First-principles data

OsCa3O6 (space group P2_1/c, monoclinic)
functional: r2SCAN
volume: 12.8 Å³/atom

WSn3O6 (space group C2/c, monoclinic)
functional: r²SCAN+rVV10
volume: 16.2 Å³/atom

Tb2SrO4 (space group Pnma, orthorhombic)
functional: r2SCAN
volume: 14.8 Å³/atom
measured: volume 14.91 Å³/atom (diffraction)

Mg3LaP3 (space group P6_3/mmc, hexagonal)
functional: r2SCAN
volume: 23.6 Å³/atom

Mg2CaSb2 (space group P-3m1, trigonal)
functional: r²SCAN+rVV10
volume: 28.1 Å³/atom
measured: volume 28.51 Å³/atom (diffraction)

HgCd4Te5 (space group R3m)
functional: r²SCAN+rVV10
volume: 34.6 Å³/atom

VCs2S3 (space group Cmcm, orthorhombic)
functional: r²SCAN+rVV10
volume: 29.9 Å³/atom

Ag2GeSe2S (space group Cmc2_1, orthorhombic)
functional: r²SCAN+rVV10
volume: 23.9 Å³/atom

Ta2Se3 (space group P2_1/m, monoclinic)
functional: r2SCAN
volume: 20.4 Å³/atom

gamma-dicobalt silicate
functional: r²SCAN+U
volume: 9.7 Å³/atom
measured: Co2SiO4 (Pnma): volume 10.56 Å³/atom (300 K, diffraction)

Ag6GeO8Se (space group I4_1/amd, tetragonal)
functional: r2SCAN
volume: 14.4 Å³/atom

LiRbSe (space group P4/nmm, tetragonal)
functional: r²SCAN+rVV10
volume: 26.0 Å³/atom

Li2SO4·H2O (space group P2_1, monoclinic)
functional: r2SCAN
volume: 10.2 Å³/atom
measured: volume 10.33 Å³/atom (diffraction)

Ir3PuB2 (space group P6/mmm, hexagonal)
functional: r2SCAN
volume: 13.5 Å³/atom

WInO4 (space group P2_1/c, monoclinic)
functional: r²SCAN+U
volume: 12.1 Å³/atom

Cr5Ba5O14 (space group C2/m, monoclinic)
functional: r²SCAN+U
volume: 14.2 Å³/atom

Ru3LuO9 (space group P2_1/m, monoclinic)
functional: r2SCAN
volume: 11.3 Å³/atom

In2Te2Se (space group Cc, monoclinic)
functional: r²SCAN+rVV10
volume: 33.9 Å³/atom

two-layer pseudowollastonite (CaSiO3) (space group C2/c)
functional: r2SCAN
volume: 13.2 Å³/atom
measured: volume 13.27 Å³/atom (diffraction)

silicon ditelluride (SiTe2) (space group P2_1/c, monoclinic)
functional: r²SCAN+rVV10
volume: 33.7 Å³/atom

Co3Fe4P6O24 (space group P-1, triclinic)
functional: r²SCAN+U
volume: 11.1 Å³/atom
measured: volume 11.00 Å³/atom (diffraction)

Cr2BaAs2 (space group I4/mmm, tetragonal)
functional: r2SCAN
volume: 22.6 Å³/atom

platinic oxide (PtO2) (space group Pa-3, cubic)
functional: r2SCAN
volume: 9.9 Å³/atom

ordered Sr0.5Ca0.5Te0.5Se0.5 (space group R3m, rhombohedral)
functional: r²SCAN+rVV10
volume: 31.1 Å³/atom